A Sc_Ti center in ZrTiSnS6 (P3m1) (1/4 substitution) was studied in rVV10 (remark: doubtful: the moment doesn't fit the electron count, so bands are partly filled on this k-mesh), where its calculated widest band gap in the vicinity of the Fermi level equals 0.343 eV and its calculated ε(lowest unoccupied) − ε(highest occupied) equals 0.000 eV.

Within PBEsol, an As_Bi center (8-fold site) in Ba2MgBi2 (Cmc21) (1/12 substitution) is found to have a calculated widest band gap in the vicinity of the Fermi level of 0.540 eV and a calculated ε(lowest unoccupied) − ε(highest occupied) of 0.540 eV.

Within HSE06, Mg2GaAl3O8 (R3m) is found to have a calculated widest band gap in the vicinity of the Fermi level of 5.470 eV and a calculated ε(lowest unoccupied) − ε(highest occupied) of 5.470 eV.

S substituting for N (site 2 of 3) in Zn3MoN4 (Pmn21) (1 in 16) was studied in r²SCAN, where its calculated widest band gap in the vicinity of the Fermi level equals 1.640 eV and its calculated ε(lowest unoccupied) − ε(highest occupied) equals 0.343 eV.

Within HSE06, CsK2Br3 (P-3m1) is found to have a calculated widest band gap in the vicinity of the Fermi level of 5.351 eV and a calculated ε(lowest unoccupied) − ε(highest occupied) of 5.351 eV.

A P_S center (next to 3 Ba and 3 Ca) in Ba2CaS3 (P-3m1) (1/12 substitution) was studied in B3LYP (remark: doubtful), where its calculated widest band gap in the vicinity of the Fermi level equals 1.554 eV.

Experiment gives GeS0.25Se0.75 (alloy, Pnma) a band gap of 1.27 eV (nanostructure, diffuse reflectance). Within mBEEF, Ge4SSe3 (Pm) is found to have a calculated widest band gap in the vicinity of the Fermi level of 1.223 eV and a calculated ε(lowest unoccupied) − ε(highest occupied) of 1.223 eV.

A neutral V_Na center (site 2 of 2) in Na2BiInSe4 (P2/m) (supercell of 32 atoms) was studied in vdW-DF2, where its calculated widest band gap in the vicinity of the Fermi level equals 0.436 eV and its calculated ε(lowest unoccupied) − ε(highest occupied) equals 0.000 eV.

A neutral Li_i center in CoC6N6H3 (P-31m) (supercell of 32 atoms) was studied in PBEsol, where its calculated widest band gap in the vicinity of the Fermi level equals 3.583 eV and its calculated ε(lowest unoccupied) − ε(highest occupied) equals 0.000 eV.

A neutral N vacancy in Cs2LiCoC6N6 (Fm-3m) (32-atom cell) was studied in TASK, where its calculated widest band gap in the vicinity of the Fermi level equals 1.535 eV and its calculated ε(lowest unoccupied) − ε(highest occupied) equals 0.799 eV.

A neutral V_As center (site 3 of 3) in Ga6AlAs7 (R3) (supercell of 42 atoms) was studied in GAM (remark: doubtful), where its calculated widest band gap in the vicinity of the Fermi level equals 0.542 eV.

When undoped As2Se3 (P21/c) is measured, the band gap is 1.8 eV. A S_Se center (site 1 of 3) in alpha-As2Se3 (1/24 substitution) was studied in HSE06+D3(BJ), where its calculated widest band gap in the vicinity of the Fermi level equals 1.747 eV and its calculated ε(lowest unoccupied) − ε(highest occupied) equals 1.747 eV.